Computed values

GaAlHgAgO<sub>4</sub> (P-6m2, no. 187), 2 + 2 superlattice
functional: SevenNet-l3i5 (machine-learned potential)
G<sub>H</sub>: 40.61 GPa
VRH Young's modulus: 110.2 GPa
C<sub>11</sub>: 229.1 GPa
C<sub>12</sub>: 91.94 GPa
C<sub>13</sub>: 52.30 GPa
C<sub>33</sub>: 307.0 GPa

ordered Cd<sub>0.5</sub>Hg<sub>0.5</sub>Se (P-4m2, no. 115), 1 + 1 superlattice
functional: vdW-DF3-opt2
G<sub>H</sub>: 12.79 GPa
VRH Young's modulus: 35.22 GPa
Hill-averaged Poisson ratio: 0.377
longitudinal sound velocity v<sub>l</sub> (polycrystalline): 3.121 km s⁻¹
polycrystalline transverse sound velocity: 1.389 km s⁻¹
Debye temperature (elastic): 151.0 K

Al<sub>2</sub>Pd<sub>4</sub>NbTi (P-6m2, no. 187), 1 + 1 superlattice
functional: PET-OMAD-S (machine-learned potential)
G<sub>H</sub>: 56.87 GPa
VRH Young's modulus: 153.0 GPa
ω<sub>max</sub>(Γ) of the simulation cell: 341.5 1/cm
Hill-averaged Poisson ratio: 0.345
longitudinal sound velocity v<sub>l</sub> (polycrystalline): 5.413 km s⁻¹
polycrystalline transverse sound velocity: 2.633 km s⁻¹

Cu<sub>2</sub>AuNiPt<sub>2</sub>Fe<sub>2</sub> (P-4m2, no. 115), 1 + 1 superlattice
functional: SevenNet-l3i5 (machine-learned potential)
G<sub>H</sub>: 49.43 GPa
VRH Young's modulus: 134.7 GPa
Hill-averaged Poisson ratio: 0.362
longitudinal sound velocity v<sub>l</sub> (polycrystalline): 4.134 km s⁻¹
polycrystalline transverse sound velocity: 1.921 km s⁻¹
Debye temperature (elastic): 269.1 K

RhIrSi<sub>2</sub> (P2<sub>1</sub>/m, no. 11), 1 + 1 superlattice
functional: PET-OMat-S (machine-learned potential)
G<sub>H</sub>: 94.30 GPa
VRH Young's modulus: 244.4 GPa
ω<sub>max</sub>(Γ) of the simulation cell: 420.9 1/cm
Hill-averaged Poisson ratio: 0.296
longitudinal sound velocity v<sub>l</sub> (polycrystalline): 5.633 km s⁻¹
polycrystalline transverse sound velocity: 3.033 km s⁻¹

MoCoTa (Imma, no. 74), 1 + 1 superlattice
functional: EAM (force field)
G<sub>H</sub>: 60.08 GPa
VRH Young's modulus: 161.8 GPa
ω<sub>max</sub>(Γ) of the simulation cell: 365.9 1/cm
Hill-averaged Poisson ratio: 0.347
longitudinal sound velocity v<sub>l</sub> (polycrystalline): 4.609 km s⁻¹
polycrystalline transverse sound velocity: 2.233 km s⁻¹

ZnNi<sub>2</sub>Fe<sub>2</sub>Ta (Imm2, no. 44), 1 + 1 superlattice
functional: DFT-PBEsol
G<sub>H</sub>: 83.66 GPa
VRH Young's modulus: 220.4 GPa
ω<sub>max</sub>(Γ) of the simulation cell: 418.2 1/cm
Hill-averaged Poisson ratio: 0.317
longitudinal sound velocity v<sub>l</sub> (polycrystalline): 5.345 km s⁻¹
polycrystalline transverse sound velocity: 2.764 km s⁻¹

SrSbO<sub>2</sub>Br (P2<sub>1</sub>/m, no. 11)
functional: MACE-MPA-0 (machine-learned potential)
G<sub>H</sub>: 16.87 GPa
VRH Young's modulus: 43.62 GPa
ω<sub>max</sub>(Γ) of the simulation cell: 592.2 1/cm
Hill-averaged Poisson ratio: 0.293
longitudinal sound velocity v<sub>l</sub> (polycrystalline): 3.514 km s⁻¹
polycrystalline transverse sound velocity: 1.901 km s⁻¹

RhPtV<sub>10</sub> (Pmma, no. 51), 2 + 2 superlattice
functional: PET-OMat-S (machine-learned potential)
G<sub>H</sub>: 71.86 GPa
VRH Young's modulus: 192.4 GPa
Hill-averaged Poisson ratio: 0.339
longitudinal sound velocity v<sub>l</sub> (polycrystalline): 5.977 km s⁻¹
polycrystalline transverse sound velocity: 2.951 km s⁻¹
Debye temperature (elastic): 413.8 K

ordered GaAs<sub>0.25</sub>P<sub>0.25</sub>Sb<sub>0.5</sub> (C2/m, no. 12), 1 + 1 superlattice
functional: MACE-MPA-0 (machine-learned potential)
G<sub>H</sub>: 24.32 GPa
VRH Young's modulus: 63.37 GPa
Hill-averaged Poisson ratio: 0.303
longitudinal sound velocity v<sub>l</sub> (polycrystalline): 3.711 km s⁻¹
polycrystalline transverse sound velocity: 1.972 km s⁻¹
Debye temperature (elastic): 238.3 K

ordered Sr<sub>0.5</sub>Ca<sub>0.5</sub>O (R-3m, no. 166), 2 + 2 superlattice
functional: MACE-MPA-0+D3(BJ) (machine-learned potential)
G<sub>H</sub>: 68.03 GPa
VRH Young's modulus: 166.3 GPa
Hill-averaged Poisson ratio: 0.223
longitudinal sound velocity v<sub>l</sub> (polycrystalline): 6.651 km s⁻¹
polycrystalline transverse sound velocity: 3.972 km s⁻¹
Debye temperature (elastic): 526.3 K

wurtzite HgTe (P63mc)
functional: DFT-r2SCAN
G<sub>H</sub>: 13.32 GPa
VRH Young's modulus: 35.94 GPa
C<sub>11</sub>: 58.37 GPa
C<sub>12</sub>: 33.72 GPa
C<sub>13</sub>: 25.29 GPa
C<sub>33</sub>: 70.92 GPa
expt.: HgTe (F-43m): shear modulus = 14.7 GPa, Young's modulus = 39.4 GPa (290 K, Hill average from single-crystal stiffnesses)

LaYCd6 (P4/nmm), 2 + 2 superlattice
functional: PET-OMAD-S (machine-learned potential)
G<sub>H</sub>: 14.20 GPa
VRH Young's modulus: 39.26 GPa
Hill-averaged Poisson ratio: 0.382
longitudinal sound velocity v<sub>l</sub> (polycrystalline): 3.043 km s⁻¹
polycrystalline transverse sound velocity: 1.329 km s⁻¹
Debye temperature (elastic): 156.4 K

Zn<sub>3</sub>Cd<sub>3</sub>Se<sub>2</sub>Te<sub>4</sub> (Pm, no. 6)
functional: PET-MAD-S 1.6 (machine-learned potential)
G<sub>H</sub>: 18.57 GPa
VRH Young's modulus: 48.89 GPa
ω<sub>max</sub>(Γ) of the simulation cell: 205.5 1/cm
Hill-averaged Poisson ratio: 0.316
longitudinal sound velocity v<sub>l</sub> (polycrystalline): 3.507 km s⁻¹
polycrystalline transverse sound velocity: 1.819 km s⁻¹

CdPbAsP (P-4), 2 + 2 superlattice
functional: PET-MAD-S 1.6 (machine-learned potential)
G<sub>H</sub>: 21.23 GPa
VRH Young's modulus: 56.12 GPa
Hill-averaged Poisson ratio: 0.322
longitudinal sound velocity v<sub>l</sub> (polycrystalline): 3.601 km s⁻¹
polycrystalline transverse sound velocity: 1.847 km s⁻¹
Debye temperature (elastic): 201.9 K

Sr4SbBiO (I4mm)
functional: MACE-MPA-0 (machine-learned potential)
G<sub>H</sub>: 24.57 GPa
VRH Young's modulus: 61.06 GPa
C<sub>11</sub>: 78.18 GPa
C<sub>12</sub>: 19.47 GPa
C<sub>13</sub>: 23.88 GPa
C<sub>33</sub>: 65.54 GPa

Mg<sub>2</sub>SrGe<sub>2</sub> (I4/mmm, no. 139)
functional: PET-OMat-S (machine-learned potential)
G<sub>H</sub>: 28.32 GPa
VRH Young's modulus: 69.84 GPa
C<sub>11</sub>: 87.66 GPa
C<sub>12</sub>: 12.78 GPa
C<sub>13</sub>: 29.25 GPa
C<sub>33</sub>: 74.85 GPa

MoReB<sub>2</sub> (P2/c, no. 13), 2 + 2 superlattice
functional: MACE-MPA-0 (machine-learned potential)
G<sub>H</sub>: 150.2 GPa
VRH Young's modulus: 401.0 GPa
Hill-averaged Poisson ratio: 0.335
longitudinal sound velocity v<sub>l</sub> (polycrystalline): 6.989 km s⁻¹
polycrystalline transverse sound velocity: 3.486 km s⁻¹
Debye temperature (elastic): 536.9 K

Hf4Fe3Ir (P4/mmm)
functional: DFT-PBEsol
G<sub>H</sub>: 62.73 GPa
VRH Young's modulus: 169.7 GPa
C<sub>11</sub>: 260.6 GPa
C<sub>12</sub>: 154.5 GPa
C<sub>13</sub>: 156.5 GPa
C<sub>33</sub>: 269.5 GPa

PtNiCo<sub>4</sub> (Pmn2<sub>1</sub>, no. 31), 2 + 2 superlattice
functional: EAM (force field)
G<sub>H</sub>: 58.71 GPa
VRH Young's modulus: 159.3 GPa
ω<sub>max</sub>(Γ) of the simulation cell: 297.3 1/cm
Hill-averaged Poisson ratio: 0.357
longitudinal sound velocity v<sub>l</sub> (polycrystalline): 4.732 km s⁻¹
polycrystalline transverse sound velocity: 2.234 km s⁻¹

ordered Ba<sub>0.5</sub>Sr<sub>0.5</sub>O (P-6m2, no. 187), 1 + 1 superlattice
functional: rigid-ion Morse (force field)
G<sub>H</sub>: 30.95 GPa
VRH Young's modulus: 79.84 GPa
Hill-averaged Poisson ratio: 0.290
longitudinal sound velocity v<sub>l</sub> (polycrystalline): 4.307 km s⁻¹
polycrystalline transverse sound velocity: 2.344 km s⁻¹
Debye temperature (elastic): 292.1 K

B4 MgO
functional: DFT-r2SCAN
G<sub>H</sub>: 47.55 GPa
VRH Young's modulus: 126.1 GPa
C<sub>11</sub>: 203.8 GPa
C<sub>12</sub>: 104.4 GPa
C<sub>13</sub>: 99.37 GPa
C<sub>33</sub>: 121.8 GPa
expt.: MgO (cubic, Fm-3m): Young's modulus = 320 GPa; MgO (periclase, Fm-3m): shear modulus = 132 GPa (298 K, polycrystalline average)

GaAu<sub>3</sub>Ce<sub>2</sub>La<sub>2</sub> (Pmm2, no. 25), 1 + 1 superlattice
functional: PET-OMat-S (machine-learned potential)
G<sub>H</sub>: 9.15 GPa
VRH Young's modulus: 25.92 GPa
ω<sub>max</sub>(Γ) of the simulation cell: 142.2 1/cm
Hill-averaged Poisson ratio: 0.417
longitudinal sound velocity v<sub>l</sub> (polycrystalline): 2.619 km s⁻¹
polycrystalline transverse sound velocity: 0.990 km s⁻¹

Pd<sub>3</sub>CoFe (R3m, no. 160)
functional: SevenNet-l3i5 (machine-learned potential)
G<sub>H</sub>: 69.76 GPa
VRH Young's modulus: 183.1 GPa
C<sub>11</sub>: 290.2 GPa
C<sub>12</sub>: 116.0 GPa
C<sub>13</sub>: 82.04 GPa
C<sub>33</sub>: 322.6 GPa

ordered Mo<sub>0.5</sub>W<sub>0.5</sub>B<sub>2</sub> (R3m, no. 160), 1 + 1 superlattice
functional: SevenNet-l3i5 (machine-learned potential)
G<sub>H</sub>: 133.7 GPa
VRH Young's modulus: 353.6 GPa
ω<sub>max</sub>(Γ) of the simulation cell: 750.2 1/cm
Hill-averaged Poisson ratio: 0.323
longitudinal sound velocity v<sub>l</sub> (polycrystalline): 7.275 km s⁻¹
polycrystalline transverse sound velocity: 3.722 km s⁻¹

TaNbCr4 (F-43m)
functional: SevenNet-l3i5 (machine-learned potential)
G<sub>H</sub>: 62.09 GPa
VRH Young's modulus: 170.6 GPa
C<sub>11</sub>: 287.4 GPa
C<sub>12</sub>: 193.8 GPa
C<sub>44</sub>: 74.98 GPa
Hill-averaged Poisson ratio: 0.374

ordered Zr<sub>0.5</sub>Ti<sub>0.5</sub>Nb<sub>2</sub>Cd (Pmmm, no. 47), 2 + 2 superlattice
functional: SevenNet-l3i5 (machine-learned potential)
G<sub>H</sub>: 27.58 GPa
VRH Young's modulus: 77.80 GPa
Hill-averaged Poisson ratio: 0.411
longitudinal sound velocity v<sub>l</sub> (polycrystalline): 4.791 km s⁻¹
polycrystalline transverse sound velocity: 1.866 km s⁻¹
Debye temperature (elastic): 234.9 K

Ta2Mo3W3 (Pmmm), 1 + 1 superlattice
functional: EAM (force field)
G<sub>H</sub>: 117.1 GPa
VRH Young's modulus: 304.8 GPa
Hill-averaged Poisson ratio: 0.301
longitudinal sound velocity v<sub>l</sub> (polycrystalline): 5.188 km s⁻¹
polycrystalline transverse sound velocity: 2.767 km s⁻¹
Debye temperature (elastic): 363.0 K

NbMo4 (I4/m)
functional: SevenNet-0 (machine-learned potential)
G<sub>H</sub>: 32.27 GPa
VRH Young's modulus: 92.49 GPa
C<sub>11</sub>: 273.4 GPa
C<sub>12</sub>: 206.4 GPa
C<sub>13</sub>: 205.8 GPa
C<sub>33</sub>: 294.2 GPa

Zr<sub>2</sub>Hf<sub>2</sub>C<sub>3</sub>S (Cmm2, no. 35), 2 + 2 superlattice
functional: SevenNet-0 (machine-learned potential)
G<sub>H</sub>: 121.5 GPa
VRH Young's modulus: 309.0 GPa
Hill-averaged Poisson ratio: 0.272
longitudinal sound velocity v<sub>l</sub> (polycrystalline): 6.540 km s⁻¹
polycrystalline transverse sound velocity: 3.662 km s⁻¹
Debye temperature (elastic): 504.5 K

FeCu<sub>3</sub>S<sub>4</sub> (P-43m, no. 215)
functional: DFT-PBEsol
G<sub>H</sub>: 22.51 GPa
VRH Young's modulus: 57.91 GPa
C<sub>11</sub>: 85.60 GPa
C<sub>12</sub>: 24.88 GPa
C<sub>44</sub>: 18.40 GPa
ω<sub>max</sub>(Γ) of the simulation cell: 350.4 1/cm

Mg2Si (Fm-3m)
functional: DFT-r2SCAN
G<sub>H</sub>: 51.31 GPa
VRH Young's modulus: 119.1 GPa
C<sub>11</sub>: 128.6 GPa
C<sub>12</sub>: 23.30 GPa
C<sub>44</sub>: 50.44 GPa
Hill-averaged Poisson ratio: 0.160
expt.: shear modulus = 47.6 GPa (Voigt average from measured stiffnesses), Young's modulus = 120 GPa (antifluorite), C11 = 121 GPa, C12 = 22 GPa (single crystal, 298 K, adiabatic), C44 = 46.4 GPa (sound velocities), Poisson's ratio = 0.18